formula & symmetry & system & observed & functional & remark & result \\
\hline
Cu6FeGeS8 & F-43m & P = 20 GPa & - & PBEsol & - & volume 14.8 Å^3/atom \\
Fe3Co2Pt & P-3m1 & - & - & EAM (force field) & without LO-TO splitting & maximum zone-center phonon frequency (no LO-TO splitting) 294 cm-1 \\
Ge2SiN4 & Imma & - & - & PBE & - & volume 9.6 Å^3/atom \\
Y2AlBN4 & Cm & - & - & PBE & - & calculated Eg 1.80 eV \\
Al4SnSiO10 & Amm2 & - & - & LDA & - & formation enthalpy -2.95 eV/atom \\
SnSSe & - & sheet, +1.2% uniaxial strain along a shortest lattice vector & - & r2SCAN & - & directional harmonic mean hole mass ⟨1/mh*⟩⁻¹ 0.425 m_e; strain energy 1.165 meV/atom; σ2D (uniaxial, tensile positive) 0.780 N/m \\
MgZnF4 & Cmmm & uniaxially strained by +0.8% along [010] & - & LDA & - & softest optical mode frequency at q = 0 (negative if unstable) 56.67 cm-1 \\
Au2Ge & P63/mmc & - & - & PBEsol & - & DOS within ~0.2 eV of EF 0.285 states/eV per atom \\
TiB & Pnma & +4.5% shear strain between [001] and [010] & - & WC & - & DOS within ~0.2 eV of EF 0.504 states/eV per atom \\
Ba2TiHfO6 & Fm-3m & - & - & SevenNet-l3i5 (machine-learned potential) & - & volume 14.0 Å^3/atom \\
K2Se3 & Cmc21 & -2% biaxial strain in the (010) plane & - & LDA & - & softest optical mode frequency at q = 0 (negative if unstable) 62.07 cm-1 \\
NbP (niobium monophosphide) & I41md & +1% equibiaxial strain in (001), other strain components zero & - & PBEsol & - & softest optical mode frequency at q = 0 (negative if unstable) 176.6 cm-1 \\
K2TaNbO6 & Fm-3m & at 5 GPa & KTa0.50Nb0.50O3 (alloy): static permittivity 290 (at 12.5 GHz, 350 nm film on R-plane sapphire, resonant cavity) & LDA & doubtful & total (electronic + ionic) dielectric constant 353.3 \\
fluorite-type silicon dioxide & - & - & SiO2 (alpha quartz, P3121): formation enthalpy -910.94 kJ/mol, or -3.1471 eV/atom & PBE+rVV10L & doubtful: it includes the strain energy of another functional's geometry & formation enthalpy -1.65 eV/atom \\
TiSSe & - & isolated sheet & - & PBEsol & doubtful & DOS within ~0.2 eV of EF 0.180 states/eV per atom \\
Li3PS2Se2 & Fmm2 & - & - & PBE & - & softest optical mode frequency at q = 0 (negative if unstable) 59.94 cm-1; direction-averaged optical dielectric constant 4.832 \\
Cu3AsS4 & Pmn21 & - & formation enthalpy -179 kJ/mol, or -0.2319 eV/atom (enargite, 298.15 K) & SCAN & doubtful: it includes the strain energy of another functional's geometry & formation enthalpy -0.30 eV/atom \\
Sn2CSi5 & Cmm2 & uniaxially strained by -2% along [100] & - & PBEsol & - & largest C–ligand distance in the first coordination shell 1.964 Å; mean transverse normal strain 0.659 % \\
CuSn2ZnO4 & P4mm & - & - & r²SCAN+rVV10 & - & DOS within ~0.2 eV of EF 0.210 states/eV per atom \\
CdScInO4 & R3m & +1.5% uniaxial strain along [0001] & - & r2SCAN & - & directional harmonic mean hole mass ⟨1/mh*⟩⁻¹ 2.247 m_e \\
LaYTa2O8 & C2 & - & - & r2SCAN & - & softest optical mode frequency at q = 0 (negative if unstable) 107.9 cm-1 \\
SnGePCl & - & sheet, +0.75% biaxial strain in its plane & - & PBEsol & - & calculated Eg 1.16 eV \\
Bi2Te3 (bismuth(III) telluride) & R-3m & +1% equibiaxial strain in (0001) & unstrained Bi2Te3 (rhombohedral tetradymite, R-3m): band gap 0.15 eV (spectroscopy) & HSEsol & - & calculated Eg 0.44 eV \\
Pb2TiNbO6 & P4/mmm & - & - & LDA & - & volume 12.3 Å^3/atom \\
zinc blende cadmium(II) sulfide & F-43m & - & band gap 2.42 eV (sphalerite, 298 K) & HSE06 & - & calculated Eg 2.19 eV \\
rutile stannic oxide & P42/mnm & - & highest zone-centre phonon 776 cm⁻¹ (rutile, single crystal, B2g, Raman) & PBE & without LO-TO splitting & maximum zone-center phonon frequency (no LO-TO splitting) 705 cm-1 \\
NaMg14V & P-6m2 & - & - & WC & - & DOS within ~0.4 eV of EF 0.520 states/eV per atom; spin polarization ratio near the Fermi energy 11.60 %; highest spin magnetic moment among all atomic sites 2.449 Bohr magnetons \\
In2Ga2Al3P7 & I-4m2 & - & - & GFN1-xTB (tight binding) & - & volume 22.9 Å^3/atom \\
TlIn & Fd-3m & - & - & LDA & - & formation enthalpy 0.02 eV/atom \\
PbSnF4 (lead tetrafluorostannate) & R-3m & - & PbSnF4 (fluorite, Fm-3m): band gap 3.5 eV (quenched to room temperature) & HSE06@PBE & - & calculated smallest valence-to-conduction band gap at the same k-point 4.549 eV \\
Sn6SiO8 & P63mc & -2.4% equibiaxial strain in (0001) & - & mBJ & - & average electron effective mass 0.37 m_e \\
AlIn & P4/mmm & - & - & r2SCAN & - & DOS within ~0.2 eV of EF 0.403 states/eV per atom; average Fermi velocity 15.39 10⁵ m/s \\